Calculated properties

[vdW-DF3-opt1] MgZnO2 (I41/amd), at 7.5 GPa: cell volume per atom = 9.2 Å^3/atom
[HSE03] Hf2SnBi3 (P-4m2): cell volume per atom = 25.7 Å^3/atom
[DFT (PBEsol)] D1a WNi4: cell volume per atom = 11.3 Å^3/atom; vs experiment: volume = 11.67 Å³/atom (diffraction)
[BEEF-vdW] rhombohedral MgBiO3 (No. 148), -1% equibiaxial strain in (10-10): cell volume per atom = 13.9 Å^3/atom
[r2SCAN+rVV10] cubic HfFe5 (No. 216), external pressure of 7.5 GPa: cell volume per atom = 12.7 Å^3/atom
[DFT (PBEsol)] monoclinic Sc4S3O3 (No. 5): cell volume per atom = 16.7 Å^3/atom
[r2SCAN+D3(BJ)] Zn5Cu4 (I4/mmm), at 4 GPa: cell volume per atom = 12.0 Å^3/atom
[DFT-LDA] monoclinic AlGaPBi (No. 9): cell volume per atom = 24.6 Å^3/atom
[DFT (PBEsol)] hexagonal niobium monosulfide (No. 187): cell volume per atom = 15.2 Å^3/atom; vs experiment: volume = 15.55 Å³/atom (diffraction)
[rVV10] rhombohedral WMoTe4 (No. 160): cell volume per atom = 26.7 Å^3/atom
[PET-OMat-S (machine-learned potential)] SiTe2 (Fdd2): cell volume per atom = 40.8 Å^3/atom
[PET-OMat-S (machine-learned potential)] Heusler TiRu2Al: cell volume per atom = 14.1 Å^3/atom